At the PBE level, AlB2-type yttrium diboride (No. 191) shows an atomic volume of 12.1 Å3/atom. When it is measured, the volume is 11.98 Å³/atom (diffraction).